{"formula": "NaMn3Te6", "sg": "P-3m1", "xc": "r²SCAN+rVV10", "density [g/cm³]": 6.04, "energy above competing phases [meV/atom]": 18, "cohesive energy [eV/atom]": 3.18, "states at Fermi level [per eV per atom]": 0.39}
{"formula": "YCoGa", "sg": "Pnma", "xc": "DFT-r2SCAN", "formation energy [eV per atom]": -0.46}
{"formula": "CeNi(BO3)2", "sg": "R-3", "xc": "r²SCAN+U", "volume [Å³ per atom]": 10.6}
{"formula": "GaAl2N3", "sg": "Cmc21", "expt.": "GaAl2N3 (alloy, P63mc): band gap = 4.87 eV (film, optical transmittance and reflectance)", "xc": "DD-RSH-CAM with spin-orbit coupling", "computed band gap [eV]": 5.50}
{"formula": "TaMn2 Laves phase", "expt.": "formation enthalpy = -43 kJ/mol (give or take 0.026, by direct synthesis calorimetry)", "xc": "DFT-r2SCAN", "formation energy [eV per atom]": -0.10}
{"formula": "B4COCl6", "sg": "R3m", "xc": "DFT-HSE06", "computed least direct gap [eV]": 5.37}
{"formula": "Sc4SbTe3", "sg": "I4/mmm", "xc": "r²SCAN+rVV10", "shear modulus [GPa]": 37, "Young's modulus [GPa]": 94}
{"formula": "thorium tetraboride", "sg": "P4/mbm", "xc": "DFT-r2SCAN", "bulk modulus [GPa]": 204}
{"formula": "half-Heusler ZrCoSb", "xc": "DFT-r2SCAN", "formation energy [eV per atom]": -0.77}
{"formula": "BaSnTeO6", "sg": "P312", "xc": "DFT-r2SCAN", "volume [Å³ per atom]": 15.9}
{"formula": "MgNi2P4", "sg": "Fddd", "case": "u: 9.2, double counting: fixed, bands: r2scan, kelvin: 600", "xc": "r²SCAN+DMFT at 600 K with U = 9.2 eV and a fixed double counting, paramagnetic", "paramagnet's gap by DMFT [eV]": 0.0, "mass enhancement by DMFT": 1.18, "electronic heat capacity coefficient γ by DMFT, per formula unit [mJ/(mol K²)]": 8.7, "paramagnet's largest lasting local moment along one axis by DMFT [μB]": 0.07, "largest instantaneous local moment along one axis by DMFT [μB]": 0.95}
{"formula": "Y5Ge6", "sg": "Cmmm", "case": "element: Y", "xc": "r²SCAN, harmonic", "lowest optical phonon at Γ (negative if imaginary) by r2SCAN [cm⁻¹]": 3, "highest phonon at Γ without the LO shift by r2SCAN [cm⁻¹]": 256, "lowest phonon among the waves that double the cell (negative if imaginary) by r2SCAN [cm⁻¹]": -28, "most imaginary phonon (negative, or 0 if there is none) by r2SCAN [cm⁻¹]": -28, "top of the phonon spectrum by r2SCAN [cm⁻¹]": 263}
{"formula": "ZnTeO4", "sg": "F-43m", "xc": "DFT-r2SCAN", "bulk modulus [GPa]": 65}
{"formula": "EuSnI4", "sg": "P2/m", "case": "(100) surface plane", "xc": "DFT-r2SCAN", "surface energy [J/m²]": 0.02}
{"formula": "alpha-potassium tetrafluoroargentate(II)", "xc": "DFT-r2SCAN", "density [g/cm³]": 3.54, "energy above competing phases [meV/atom]": 20, "cohesive energy [eV/atom]": 3.43}
{"formula": "α-tin(II) oxide", "sg": "P4/nmm", "case": "(001) surface plane", "xc": "r²SCAN+rVV10", "surface energy [J/m²]": 0.27}
{"formula": "Tc3Rh", "sg": "P63/mmc", "xc": "the RPA on formation and cohesion (on r²SCAN's orbitals)", "cohesive energy by the RPA [eV per atom]": 6.79, "formation energy by the RPA [eV per atom]": -0.177}
{"formula": "LiGaGe-type lithium zinc antimonide", "case": "(11-20) surface plane", "xc": "DFT-r2SCAN", "surface energy [J/m²]": 0.52}
{"formula": "ThOTe", "sg": "P4/nmm", "expt.": "volume = 21.27 Å³/atom (100 K, diffraction)", "xc": "DFT-r2SCAN", "volume [Å³ per atom]": 24.4}
{"formula": "Mn5Co6Ga", "sg": "Cmmm", "xc": "DFT-r2SCAN", "bulk modulus [GPa]": 202}
{"formula": "Cs2NaSb", "sg": "Cmcm", "xc": "r²SCAN+rVV10", "bulk modulus [GPa]": 12}
{"formula": "Sb2TeI", "sg": "R-3m", "xc": "DFT-HSE06", "remark": "without spin-orbit coupling", "computed band gap [eV]": 0.00}
{"formula": "Heusler Ni2MnSb", "sg": "Fm-3m", "case": "(211) surface plane", "xc": "DFT-r2SCAN", "surface energy [J/m²]": 1.18}
{"formula": "LaSnBi", "sg": "P4/nmm", "xc": "rev-vdW-DF2", "net magnetic moment [μB per atom]": 0.00}